First-principles data

Task: estimate the LDA (VWN) result for intermetallic GdPtBi in P42/mmc.
Answer: magnetization M 2.36 μB per atom
Measurements on GdPtBi (F-43m) find a saturation moment per atom of 2.167 μB (single crystal, in a saturating field, 1.4 K, high-field magnetisation).

Task: estimate the PET-OMAD-S (machine-learned potential) result for barium titanium vanadium sulfide (Ba2TiVS6) in P-3m1.
Answer: atomic volume 21.3 Å^3/atom

Q: What does PET-OMat-S (machine-learned potential) give for intermetallic CoCu2Al in R-3m?
A: The Voigt–Reuss–Hill shear modulus is 46.84 GPa, the modulus of elasticity (Hill average) is 126.3 GPa, the C11 is 204.0 GPa, the C12 is 112.3 GPa, the C13 is 93.53 GPa and the C33 is 241.4 GPa.

Q: What does EAM (force field) give for intermetallic FeCoPtNi in Pmmm?
A: The bulk modulus B is 185 GPa.